## MnPbI4 in R-3m
DFT (LDA) results
remark: without LO-TO splitting
maximum zone-center phonon frequency (no LO-TO splitting): 180 cm-1

## WMg3S6 in Fm-3m
PET-MAD-S 1.6 (machine-learned potential) results
remark: without LO-TO splitting
maximum zone-center phonon frequency (no LO-TO splitting): 493 cm-1

## ZnCdSSe in P3m1, +0.5% (0001) biaxial strain
DFT (PBE) results
remark: without LO-TO splitting
maximum zone-center phonon frequency (no LO-TO splitting): 279 cm-1

## Cd3SSe2 in P3m1
DFT (PBE) results
remark: without LO-TO splitting
maximum zone-center phonon frequency (no LO-TO splitting): 256 cm-1

## B1 CaO, pressurized to 9 GPa
rigid-ion Morse (force field) results
remark: without LO-TO splitting
maximum zone-center phonon frequency (no LO-TO splitting): 456 cm-1
expt.: CaO (Fm-3m) at ambient pressure: highest zone-centre phonon 295 cm⁻¹ (infrared dielectric response)

## TaNbC2 in P-6m2
MACE-MPA-0 (machine-learned potential) results
remark: without LO-TO splitting
maximum zone-center phonon frequency (no LO-TO splitting): 479 cm-1

## Sn2Ag3Cu3 in P4mm
PET-OMAD-S (machine-learned potential) results
remark: without LO-TO splitting
maximum zone-center phonon frequency (no LO-TO splitting): 166 cm-1

## ordered Sc0.5Al0.5N in R-3m, constrained to the InAlN2 lattice
DFT (PBEsol) results
remark: without LO-TO splitting
maximum zone-center phonon frequency (no LO-TO splitting): 626 cm-1

## graphite (C) in P63/mmc, +2% biaxial strain in the (0001) plane
r²SCAN+rVV10 results
remark: without LO-TO splitting
maximum zone-center phonon frequency (no LO-TO splitting): 1434 cm-1
expt.: unstrained C (hexagonal graphite, P63/mmc): highest zone-centre phonon 1588 cm⁻¹ (298 K, E1u mode, infrared-active, infrared reflectance)

## rock-salt InN in Fm-3m
DFT (PBEsol) results
remark: without LO-TO splitting
maximum zone-center phonon frequency (no LO-TO splitting): 277 cm-1
expt.: InN (F-43m): highest zone-centre phonon 457 cm⁻¹ (film, Raman scattering)

## RuO2 in P42/mnm
DFT (LDA) results
remark: without LO-TO splitting
maximum zone-center phonon frequency (no LO-TO splitting): 742 cm-1
expt.: highest zone-centre phonon 716 cm⁻¹ (rutile, single crystal, B2g, highest of Raman-active modes only, Raman scattering)

## Ba4TlCdSn2 in R-3m
DFT (PBE) results
remark: without LO-TO splitting
maximum zone-center phonon frequency (no LO-TO splitting): 89 cm-1